First-principles data

- Al$_{3}$Ga$_{3}$P$_{4}$As$_{2}$ [P3m1, No. 156]: r2SCAN meta-GGA volume per atom 21 Å³ per atom
- α-PbO [P4/nmm, No. 129], +3% (110) biaxial strain: r²SCAN+rVV10 volume per atom 21 Å³ per atom; vs measured: unstrained PbO (P4/nmm): volume = 19.67 Å³/atom (182 K, diffraction)
- Zn$_{5}$Se$_{4}$Te [C2/m, No. 12]: DFT-LDA volume per atom 19 Å³ per atom
- WCuAl$_{4}$ [P4/mmm, No. 123]: DFT (PBEsol) volume per atom 17 Å³ per atom
- MgAl2O4 [Cmcm]: PET-OMAD-S (machine-learned potential) volume per atom 9 Å³ per atom; vs measured: MgAl2O4 (Fd-3m): volume = 9.87 Å³/atom (diffraction)
- HfZrTi2N4 [Pmm2]: PET-MAD-S 1.6 (machine-learned potential) volume per atom 11 Å³ per atom
- SnPbS2 [R-3m]: SCAN0 volume per atom 25 Å³ per atom
- Si$_{3}$GeSn$_{2}$ [P3m1, No. 156], -2.25% (0001) biaxial strain: HSE06 hybrid DFT volume per atom 24 Å³ per atom
- SrPt$_{2}$Zn$_{3}$ [P6/mmm, No. 191]: DFT (PBEsol) volume per atom 18 Å³ per atom
- In$_{2}$Al$_{2}$As$_{3}$Sb [R3m, No. 160]: r2SCAN meta-GGA volume per atom 27 Å³ per atom
- Ga$_{2}$Al$_{2}$N$_{3}$As [Cm, No. 8]: PET-OMat-S (machine-learned potential) volume per atom 14 Å³ per atom
- Ta$_{3}$Sn [Cmmm, No. 65]: HSE06 hybrid DFT volume per atom 19 Å³ per atom; vs measured: Ta3Sn (Pm-3n): volume = 18.36 Å³/atom (diffraction)
- CaPd$_{2}$ [Imma, No. 74]: SG4 volume per atom 20 Å³ per atom
- MgZnSSe [R3m, No. 160]: r2SCAN meta-GGA volume per atom 23 Å³ per atom
- WRh$_{2}$Al [P4/mmm, No. 123]: r2SCAN meta-GGA volume per atom 14 Å³ per atom
- InGa$_{3}$AlN$_{5}$ [R3m, No. 160], -0.8% (0001) biaxial strain: PET-OMat-S (machine-learned potential) volume per atom 12 Å³ per atom
- dehydroxylated pyrophyllite (Al$_{2}$Si$_{4}$O$_{11}$), +2.25% (001) biaxial strain: r²SCAN+D3(BJ) volume per atom 13 Å³ per atom; vs measured: unstrained Al2Si4O11 (P-1): volume = 13.02 Å³/atom (diffraction)
- LuScS$_{2}$F$_{2}$ [Imma, No. 74]: HSE06 hybrid DFT volume per atom 15 Å³ per atom
- AgTlGeSe$_{4}$ [I$\bar{4}$, No. 82]: PET-OMat-S (machine-learned potential) volume per atom 28 Å³ per atom
- Zr$_{3}$GeO$_{8}$ [C2/m, No. 12]: DFT (PBEsol) volume per atom 12 Å³ per atom; vs measured: Zr3GeO8 (I-42m): volume = 10.91 Å³/atom (diffraction)
- B3 MgSe: r2SCAN meta-GGA volume per atom 26 Å³ per atom
- ZrTaSi [P$\bar{6}$2m, No. 189]: r²SCAN+D3(BJ)-ATM+SOC volume per atom 18 Å³ per atom
- CsKTa$_{2}$O$_{6}$ [Fm$\bar{3}$m, No. 225]: HSE06 hybrid DFT volume per atom 13 Å³ per atom
- RbLiTe [P4/nmm, No. 129]: DFT (PBEsol) volume per atom 31 Å³ per atom